DFT results

Formula & Symmetry & Case & measured & Functional & Volume per atom [Å^3/atom] \\
\hline
TaWN2 & Imm2 & - & - & PBE & 11 \\
Zr2TiO6 & P-3m1 & - & - & rigid-ion Morse (force field) & 11 \\
orthorhombic La$_2$Ti$_2$O$_7$ (lanthanum dititanate) & Cmc2$_1$ & -0.75% biaxial strain parallel to (001) & unstrained La2Ti2O7 (P21): volume = 12.65 Å³/atom (diffraction) & PBE & 13 \\
tetragonal TaTiC$_2$ & P4/mmm & - & - & LDA & 10 \\
monoclinic MgNa$_2$GeO$_4$ & C2/m & - & - & PBEsol & 10 \\
K2FeCoSe4 & C2 & -2.4% biaxial strain in the (001) plane & - & MACE-MPA-0 (machine-learned potential) & 26 \\
SiO2 & P6422 & +4.5% biaxial strain in the (0001) plane & unstrained SiO2 (P6222): volume = 13.23 Å³/atom (diffraction) & non-SCC DFTB (tight binding) & 13 \\
monoclinic ordered Hf$_{0.5}$Zr$_{0.5}$O$_2$ & P2$_1$ & -3.6% biaxial strain parallel to (001) & - & PBEsol & 11 \\
rhombohedral NbScC$_2$ & R$\bar{3}$m & - & - & PBE & 12 \\
rhombohedral LiAsF$_6$ (lithium hexafluoroarsenate(V)) & R$\bar{3}$ & +1.6% biaxial strain parallel to (0001) & - & PET-MAD-S 1.6 (machine-learned potential) & 12 \\
tetragonal Ni$_2$PdCo$_2$Fe$_5$ & P4/mmm & - & - & PBE & 12 \\
Fe3Co4PtPd4 & Pmm2 & -1.5% biaxial strain in the (010) plane & - & MACE-MPA-0 (machine-learned potential) & 13 \\
CoNiSi4 & P4/mmm & -2.4% uniaxial strain along [100] & - & PET-OMAD-S (machine-learned potential) & 13 \\
moissanite-6H (carborundum) & - & input structure in space group P63mc & volume = 10.36 Å³/atom (6-layer polytype, diffraction) & Tersoff (force field) & 10 \\
TiO2-II & Pbcn & - & TiO2 (P42/mnm): volume = 10.41 Å³/atom (diffraction) & GFN1-xTB (tight binding) & 9 \\
tetragonal Pb$_2$Cs$_2$Cl$_3$I$_3$ & P$\bar{4}$m2 & external pressure of 1.5 GPa & - & PBE+D3(BJ) & 41 \\